Simulation summary

At the revTPSS level, cubic perovskite PbSnO₃ (at a pressure of 5 GPa) shows a computed energy band gap of 2.07 eV. Experimentally, PbSnO3 (Fd-3m) at ambient pressure has a band gap of 2.8 eV (powder, UV-vis diffuse reflectance).

At the PBE+U level, InCu₇O₄ [P2/m] (biaxial ε_∥ = +1.5%, (100) plane) shows a computed energy band gap of 0.48 eV.

At the HSEsol level, thortveitite-type In2Ge2O7 [C2/m] (-1.2% uniaxial strain along [001]) shows a computed energy band gap of 3.72 eV. Measurements on unstrained In2Ge2O7 (C2/m) find a band gap of 4.43 eV.

According to HSE06@PBE, Mg₂ZnHgSTe₃ [Pmm2] has a computed energy band gap of 1.33 eV.

According to HSE06@PBE, TaAsO₅ [Pnma] (strained +2.4% in shear between [100] and [001]) has a computed energy band gap of 4.90 eV.

At the PBE+U level, Cu₂AlGaO₄ [P3̄m1] shows a computed energy band gap of 1.73 eV. In the lab, CuAl0.5Ga0.5O2 (alloy, R-3m) shows a band gap of 2.84 eV (optical absorption).

According to PBE, a free-standing 2D crystal of MoTe₂ has a computed energy band gap of 1.08 eV.

According to PBEsol, MgO [Pm-3n] has a computed energy band gap of 2.80 eV. Measurements on MgO (Fm-3m) find a band gap of 7.7 eV (approximate).

According to optB88-vdW, YPt2Ga2 [I4/mmm] has a computed energy band gap of 0.00 eV.

According to HSE06@PBE, Cd₂SSe [Pmn2₁] has a computed energy band gap of 1.58 eV.

At the LDA level, ZrSiC₂ [R3m] shows a computed energy band gap of 0.94 eV.

At the optB88-vdW level, PbHfO₂S [P4/mmm] shows a computed energy band gap of 1.50 eV.